Lu4PtCd (F-43m): theory against experiment

Lattice constant a
- calculated, GGA-PBEsol: 13.17 Å
- calculated, r2SCAN meta-GGA: 13.34 Å
- measured: 13.34 Å (Guinier powder X-ray diffraction)